Calculated properties

| crystal | symmetry | case | method | result | experimental value |
|---|---|---|---|---|---|
| SnH$_{2}$Br$_{2}$ | C2/c | - | rVV10 | calculated E$_{g}$^dir 3.020 eV | - |
| LaHAt2 | R3m | - | r2SCAN+D3(BJ) | calculated E$_{g}$^dir 3.101 eV | - |
| C$_{4}$H$_{3}$N$_{3}$ | Pc | +1.5% strain applied along the [001] axis | DD-r2SCANH | calculated E$_{g}$^dir 7.522 eV | - |
| K2GeI6 | I4/m | - | DFT-HSE06 | calculated E$_{g}$^dir 0.982 eV | - |
| wurtzite cadmium(II) selenide | P6$_{3}$mc | +4.5% shear deformation between [0001] and [11$\bar{2}$0] | DD-r2SCANH | calculated E$_{g}$^dir 1.849 eV | unstrained CdSe (P63mc): band gap = 1.75 eV (298 K) |
| Sc$_{4}$C$_{3}$ | I$\bar{4}$3d | (110) biaxial strain, ε = -0.8% | r2SCANh | calculated E$_{g}$^dir 1.010 eV | - |
| Pb$_{7}$Se$_{3}$Te$_{4}$ | R$\bar{3}$m | ordered R$\bar{3}$m structure with 29% unlike-atom pairs | DFT-HSE06 | calculated E$_{g}$^dir 1.020 eV | - |
| Ga$_{2}$AlPAs$_{2}$ | P3m1 | under an applied pressure of 3 GPa | DFT-HSE06 | calculated E$_{g}$^dir 2.103 eV | - |
| BeZnSeTe | R3m | - | DFT-HSE06 | calculated E$_{g}$^dir 2.435 eV | - |
| Ca$_{10}$N$_{4}$SeS$_{3}$ | P1 | - | SCAN | calculated E$_{g}$^dir 1.792 eV | - |
| In$_{5}$As$_{3}$S$_{3}$ | Pmm2 | (010) biaxial strain, ε = +3.6% | DFT-r2SCAN | calculated E$_{g}$^dir 0.616 eV | - |
| lanthanum lutetium oxide | P3m1 | +1.5% strain applied along the [11$\bar{2}$0] axis | AM05 | calculated E$_{g}$^dir 4.368 eV | LaLuO3 (Pnma): optical gap = 5.6 eV (at an unstated temperature, on a single crystal) |
| PbGe$_{3}$Te$_{4}$ | R3m | under an applied pressure of 1 GPa | MS2 | calculated E$_{g}$^dir 0.324 eV | - |
| YCoZn$_{4}$ | F$\bar{4}$3m | under an applied pressure of 7.5 GPa | PBE0 | calculated E$_{g}$^dir 1.306 eV | - |
| Mg3ZnSe3Te | Pmm2 | - | WC | calculated E$_{g}$^dir 1.533 eV | - |
| Mg$_{2}$AsN$_{3}$ | Cmc2$_{1}$ | +2.25% shear deformation between [100] and [001] | DFT-PBEsol | calculated E$_{g}$^dir 2.743 eV | - |
| La$_{2}$ScAlO$_{6}$ | I4/m | - | DFT-HSE06 | calculated E$_{g}$^dir 4.932 eV | - |
| cyclododecasulfur (sulphur) | - | - | HSEsol | calculated E$_{g}$^dir 3.312 eV | - |
| Ba$_{3}$ZrTi$_{2}$O$_{9}$ | Amm2 | (001) biaxial strain, ε = +1% | GW (G0W0@r2SCAN) | calculated E$_{g}$^dir 3.687 eV | - |
| Ag$_{4}$SiGeSe$_{2}$Te$_{4}$ | Cm | - | DFT-r2SCAN | calculated E$_{g}$^dir 0.504 eV | - |
| iodine(V) fluoride | Cmc2$_{1}$ | under an applied pressure of 4 GPa | GW (G0W0@r2SCAN) | calculated E$_{g}$^dir 8.030 eV | - |
| ZrTi$_{2}$Pt$_{3}$Si$_{3}$ | P3m1 | (0001) biaxial strain, ε = -1% | M08-SO | calculated E$_{g}$^dir 4.319 eV | - |
| LiO2I | C2/c | - | HSEsol | calculated E$_{g}$^dir 1.890 eV; optical transition energy (median) 4.886 eV | - |
| C$_{4}$H$_{4}$GaI$_{3}$N$_{2}$ | P$\bar{1}$ | (010) biaxial strain, ε = -2.4% | HSE06+D3(BJ) | calculated E$_{g}$^dir 3.277 eV | - |
| InB$_{3}$N$_{2}$As$_{2}$ | Pmm2 | - | r2SCAN+D3(BJ) | calculated E$_{g}$^dir 0.414 eV | - |
| CsCdTlP$_{2}$ | C2/m | - | TASK | calculated E$_{g}$^dir 0.802 eV | - |
| Pb$_{3}$STe$_{2}$ | P3m1 | - | evGW0@PBEsol | calculated E$_{g}$^dir 1.135 eV | - |
| caesium lithium tungstate | I$\bar{4}$ | - | GW (G0W0@HSE06) | calculated E$_{g}$^dir 7.424 eV | - |
| GeTeF$_{6}$ | R$\bar{3}$ | under an applied pressure of 15 GPa | optB86b-vdW | calculated E$_{g}$^dir 2.332 eV | - |
| monosilane | I$\bar{4}$3m | under an applied pressure of 1 GPa | r2SCAN+D3(BJ) | calculated E$_{g}$^dir 7.083 eV | - |
| HfTi3Si2C6 | P3m1 | +2.4% uniaxial strain along [11-20], other dimensions held | B3PW91 | calculated E$_{g}$^dir 1.921 eV | - |
| Na$_{4}$Al$_{4}$As$_{3}$P | P1 | fixed Na$_{4}$In$_{4}$As$_{3}$P cell | DFT-HSE06 | calculated E$_{g}$^dir 1.155 eV | - |